{"formula": "MgCdZn3S5", "sg": "R3m", "case": "+2% uniaxial strain along [1-100]", "xc": "DFT (PBEsol)", "lattice constant c [Å]": 47.83, "mass per unit volume [g/cm³]": 3.888, "⟨dNN⟩ [Å]": 2.352, "minimum first-shell distance around S [Å]": 2.311, "longest center-to-vertex distance in the S coordination polyhedron [Å]": 2.511, "strain averaged over the two transverse directions [%]": -0.623}
{"formula": "MgLa3N", "sg": "Pm-3m", "case": "on the lattice of MgY3N", "xc": "HSE06 hybrid DFT", "DOS near EF (about ±0.2 eV) [states/eV per atom]": 0.666}
{"formula": "B₄P₃N", "sg": "Imm2", "xc": "DFT-LDA", "remark": "without LO-TO splitting", "highest phonon wavenumber at q = 0 (without LO–TO splitting) [cm-1]": 1222}
{"formula": "KNaLi₂Be₄P₄", "sg": "C2/m", "xc": "DFT (PBEsol)", "ε(0)": 14.5}
{"formula": "Hf₂AlN₃", "sg": "Immm", "xc": "BEEF-vdW", "atomic volume [Å³/atom]": 10.8}
{"formula": "molybdenum diselenide", "sg": "Pa3̄", "xc": "HSE06 hybrid DFT", "formation enthalpy [eV per atom]": -0.35, "experiment": "MoSe2 (P63/mmc): formation enthalpy -234.2 kJ/mol (powder, 298.15 K, fluorine-combustion calorimetry)"}
{"formula": "BeMg3Se4", "sg": "I-42m", "case": "on the lattice of BeMg3S4", "xc": "B3LYP+SOC", "calculated electronic band gap [eV]": 4.21}
{"formula": "Na₂AgCuSe₂", "sg": "P6̄m2", "xc": "HSE06 hybrid DFT", "formation enthalpy [eV per atom]": -0.70}
{"formula": "Ga2AsPS6Se2", "sg": "P1", "xc": "HSE06 hybrid DFT", "remark": "doubtful: it includes the strain energy of another functional's geometry", "E_mix (ref. GaAsS₃Se and GaPS₃Se, both P1) [meV/atom]": 0.765}
{"formula": "TiTa₄", "sg": "R3̄m", "case": "(0001) biaxial strain, ε = -2.4%", "xc": "DFT-LDA", "atomic volume [Å³/atom]": 16.7}
{"formula": "MgZn₅S₃Se₃", "sg": "P3m1", "case": "(0001) biaxial strain, ε = -1.2%", "xc": "r2SCAN+D3(BJ)-ATM", "calculated electronic band gap [eV]": 2.24}
{"formula": "Mg₂CdZn₂Te₅", "sg": "R3m", "xc": "DFT (PBEsol)", "remark": "without LO-TO splitting", "highest phonon wavenumber at q = 0 (without LO–TO splitting) [cm-1]": 283}
{"formula": "cubic perovskite rubidium magnesium chloride", "case": "(110) biaxial strain, ε∥ = +1%, ε⊥ = 0", "xc": "r2SCAN+D4", "wavenumber of the lowest-lying optical phonon at the Brillouin zone centre (negative if imaginary) [cm-1]": 69.83, "average electronic part of the relative permittivity": 2.698, "directionally averaged long-wavelength refractive index": 1.643}
{"formula": "SrCuAsF", "sg": "P4/nmm", "case": "[100]–[001] shear strain: +3.38%", "xc": "DFT (PBEsol)", "DOS near EF (about ±0.2 eV) [states/eV per atom]": 0.365, "E_strained − E_unstrained [meV/atom]": 2.580, "shear stress σs [GPa]": 1.391}
{"formula": "BaGeAs₂O₈", "sg": "C2/m", "xc": "M06-2X", "calculated electronic band gap [eV]": 8.58}
{"formula": "In₄AlP₄Sb", "sg": "Imm2", "case": "+0.75% [010] uniaxial strain", "xc": "r2SCAN meta-GGA", "E_strained − E_unstrained [meV/atom]": 0.416, "uniaxial stress (+ tensile, − compressive) [GPa]": 0.676}
{"formula": "Nb₈Ag", "sg": "I4/mmm", "case": "(001) biaxial strain, ε = +1%", "xc": "GFN1-xTB (tight binding)", "wavenumber of the lowest-lying optical phonon at the Brillouin zone centre (negative if imaginary) [cm-1]": 55.29}
{"formula": "WVPd4", "sg": "P4/mmm", "xc": "HISS", "calculated electronic band gap [eV]": 0.00}
{"formula": "Sb₂GaN₂As", "sg": "P3m1", "xc": "HSE06 hybrid DFT", "incompressibility [GPa]": 83}
{"formula": "MgHgS₂", "sg": "Pmmn", "case": "in the unit cell of MgCdS₂", "xc": "HSE06 hybrid DFT", "calculated smallest direct gap [eV]": 1.058}
{"formula": "Sn₅S₂Se₃", "sg": "R3̄m", "xc": "r2SCAN meta-GGA", "mass per unit volume [g/cm³]": 5.683, "⟨dNN⟩ [Å]": 2.960, "a-axis length [Å]": 4.198, "lattice constant c [Å]": 51.37, "mean distance d_avg of the 6 nearest atoms from the Sn site [Å]": 2.968}
{"formula": "In₂Ga₂SSe₃", "sg": "Pm", "xc": "HISS", "calculated electronic band gap [eV]": 1.83}
{"formula": "Cu2BiAlOSe3", "sg": "P1", "xc": "SevenNet-0 (machine-learned potential)", "formation enthalpy [eV per atom]": -0.64}
{"formula": "TiWS₂Te₂", "sg": "P3m1", "xc": "r2SCAN+rVV10", "a-axis length [Å]": 3.437, "lattice constant c [Å]": 13.19, "mass per unit volume [g/cm³]": 6.780, "⟨dNN⟩ [Å]": 2.530}
{"formula": "Ca2HfSnO6", "sg": "C2/m", "xc": "MACE-MPA-0 (machine-learned potential)", "atomic volume [Å³/atom]": 13.0}
{"formula": "Zn2PN3", "sg": "Cmc21", "case": "-1% biaxial strain in the (010) plane", "xc": "r2SCAN meta-GGA", "remark": "without LO-TO splitting", "highest phonon wavenumber at q = 0 (without LO–TO splitting) [cm-1]": 1004}
{"formula": "WMoRu4Rh2", "sg": "Amm2", "xc": "LAK", "remark": "doubtful: it includes the strain energy of another functional's geometry", "formation enthalpy [eV per atom]": -0.12}
{"formula": "SrLa₂PbO₆", "sg": "R3̄", "xc": "DFT (PBEsol)", "formation enthalpy [eV per atom]": -2.56}
{"formula": "YScIn₂N₄", "sg": "P4mm", "xc": "TM", "calculated smallest direct gap [eV]": 0.716}
{"formula": "YAl₃N₄", "sg": "R3m", "xc": "r2SCAN meta-GGA", "remark": "without LO-TO splitting", "highest phonon wavenumber at q = 0 (without LO–TO splitting) [cm-1]": 835}
{"formula": "BaCaMg", "sg": "I4mm", "case": "(110) biaxial strain, ε = -1%", "xc": "DFT (PBEsol)", "atomic volume [Å³/atom]": 39.0}
{"formula": "CaMg₂NSb", "sg": "P4/mmm", "xc": "N12-SX", "atomic volume [Å³/atom]": 18.2}